Calculated properties

crystal, space group, case, theory, result, lab value
stannite Ag2ZnSiSe4, -, -1.5% biaxial strain in the (001) plane, hybrid DFT (HSE06), lattice parameter a 5.506 angstrom; lattice parameter c 12.71 angstrom; density 5.388 g/cm3; nearest-neighbor distance averaged over all atoms 2.402 angstrom; shortest Ag–neighbor distance in the first coordination shell 2.654 angstrom; maximum first-shell Ag–neighbour separation r_max 2.654 angstrom, -
monoclinic C3H6O, "P2_1/c, monoclinic", at 1.5 GPa, r²SCAN+D3(BJ), lattice parameter a 9.022 angstrom; unit-cell parameter b 3.839 angstrom; lattice parameter c 8.584 angstrom; density 1.312 g/cm3; nearest-neighbor distance averaged over all atoms 1.105 angstrom; shortest O–neighbor distance in the first coordination shell 1.217 angstrom, "C3H6O (P21/c): a = 9.464, c = 8.939 Å (3 K, neutron powder diffraction, on the paper's own axes)"
orthorhombic Mo2WCo5Ni4, "Pmm2, orthorhombic", -, DFT (r2SCAN), lattice parameter a 3.537 angstrom; unit-cell parameter b 3.645 angstrom; lattice parameter c 10.63 angstrom; density 10.96 g/cm3; nearest-neighbor distance averaged over all atoms 2.488 angstrom; shortest Ni–neighbor distance in the first coordination shell 2.488 angstrom, -
trigonal Cd3Hg2Zn3S8, "P3m1, trigonal", -, hybrid DFT (HSE06), lattice parameter a 4.039 angstrom; lattice parameter c 26.65 angstrom; density 5.254 g/cm3; nearest-neighbor distance averaged over all atoms 2.447 angstrom, -